orthorhombic Nb$_{2}$HfSi$_{6}$ in C222 / PBEsol / lowest optical phonon at the zone centre (negative if imaginary) 107.7 cm⁻¹ / electron-phonon coupling constant λ 0.236 / electrons' mean free path at 300 K 16.16 nm
tetragonal YGe$_{2}$TaO$_{8}$ in I$\bar{4}$ / PBEsol / static permittivity 21.6
Ca2ThTe3S in Amm2 / r2SCAN / highest zone-centre vibration of the computed cell 229.0 cm⁻¹ / energy of mixing from Ca2ThTe4 and Ca2ThS4 in the Cmmm structure 5.204 meV/atom
tetragonal SnTi$_{4}$GeAs$_{2}$Te$_{4}$ in I$\bar{4}$2m, at 6 GPa / r2SCAN+rVV10 / volume 19.2 Å³/atom
cubic Na$_{2}$CsAs in Fm$\bar{3}$m / PET-OMAD-S (machine-learned potential) / shear modulus (Hill average) 6.44 GPa / Young's modulus (Hill average) 17.47 GPa / elastic constant C11 40.39 GPa / elastic constant C12 10.33 GPa / elastic constant C44 3.34 GPa / Poisson's ratio (Hill average) 0.357
tetragonal ZnPt$_{2}$ScLa in I$\bar{4}$m2, -3% biaxial strain in the (001) plane / HSE06 / lowest optical phonon at the zone centre (negative if imaginary) 76.39 cm⁻¹
rhombohedral LiSbSe$_{2}$ in R$\bar{3}$m / PET-OMat-S+D3(BJ) (machine-learned potential) / elastic constant C44 27.85 GPa / Poisson's ratio (Hill average) 0.259 / longitudinal speed of sound in a polycrystal 3.876 km/s / transverse speed of sound in a polycrystal 2.210 km/s / elastic Debye temperature 260.6 K
Co2B in I4/mcm, at 8 GPa / HSE06 / density of states within about 0.2 eV of the Fermi level 0.185 states/eV per atom / spin polarisation near the Fermi level -21.55 % / largest spin moment on one atom 1.635 μB; vs experiment: Co2B (tetragonal I4/mcm) at ambient pressure: ordered moment = 0.76 μB (for Co, magnetization)
orthorhombic Al$_{2}$GaN$_{3}$ in Immm, +1.5% biaxial strain in the (010) plane, other dimensions held / GW (G₀W₀@r2SCAN) / calculated band gap 4.12 eV; vs experiment: Al2GaN3 (alloy, P63mc): band gap = 4.87 eV (film, optical transmittance and reflectance)
MgLaAuGe2 in I-4m2 / HSE06 (remark: without LO-TO splitting) / top optical phonon 277 cm-1
monoclinic Cd$_{3}$MgSeTe$_{3}$ in Pm / PBEsol / lowest optical phonon at the zone centre (negative if imaginary) 27.58 cm⁻¹
orthorhombic SrPbBa$_{2}$O$_{4}$ in Cmmm / HISS / calculated band gap 3.94 eV
SnGe in Imm2, +3.38% shear strain between [010] and [100] / PBEsol / energy relative to the unstrained cell 2.424 meV/atom / shear stress 0.802 GPa
ScTiPtGa in P4mm / PBEsol+DMFT / largest lasting moment of a d shell in the paramagnet 0.241 μB / largest instantaneous moment of a d shell 1.643 μB / mass enhancement of the quasiparticles 1.137
Hf2SnSb3 in P-4m2 / PBEsol / bulk modulus 97 GPa
ZrSe5 in Cmcm, -1.6% uniaxial strain along [001] / rVV10 / energy relative to the unstrained cell 1.480 meV/atom / uniaxial stress, positive in tension -1.099 GPa